rhombohedral WCsF6 [No. 148] was studied in HSE06+D3, where its formation energy equals -2.82 eV per atom. As measured, WCsF6 (phase not stated) has a formation enthalpy of -2253 kJ/mol (single crystal).
tetragonal RhPrTe [No. 109] was studied in DFT (r2SCAN), where its formation energy equals -1.16 eV per atom.
Within r²SCAN+rVV10, monoclinic ZnNa2SiS4 [No. 7] is found to have an atomic volume of 21.4 Å³ per atom.
Fe2BrF5 [P4/nbm] was studied in r²SCAN+rVV10, where its E_compound − E_competing phases equals 46 meV atom⁻¹.
Within hybrid DFT (HSE06), cubic CuNaSe [No. 216] is found to have an atomic volume of 20.2 Å³ per atom. As measured, CuNaSe (P4/nmm) has a volume of 19.11 Å³/atom (diffraction).
Within G₀W₀@r²SCAN, orthorhombic TiAlLi3O5 [No. 33] (start: r²SCAN) is found to have a smallest direct energy gap from single-shot GW with r²SCAN orbitals and eigenvalues of 7.96 eV and an energy of the minimum direct gap above E_g in r²SCAN-based G₀W₀ of 0.04 eV.
orthorhombic Th2SeS3 [No. 26] was studied in a fit to the RPA's screening (on r²SCAN's bands), where its reciprocal screening length equals 1.35 Å⁻¹.
orthorhombic RhYP [No. 62] was studied in DFT (PBE), where its formation energy equals -1.26 eV per atom.
Within DFT (r2SCAN), orthorhombic Ni2LaH7 [No. 38] is found to have a volumetric mass density of 5.64 g cm⁻³, an E_compound − E_competing phases of 90 meV atom⁻¹, a crystal binding energy relative to isolated atoms of 3.29 eV per atom and a total density of states (TDOS) at E_F of 0.12 per eV per atom.
Within r²SCAN+U, K2NiMnCl6 [P4/mmm] is found to have a magnetic moment per atom of 0.00 μB/atom.
kalsilite-type FeKSiO4 was studied in r²SCAN+U+rVV10, where its magnetic moment per atom equals 0.00 μB/atom.
Within DFT (r2SCAN), orthorhombic BeMn4MgAs4 [No. 16] is found to have a formation energy of -0.40 eV per atom.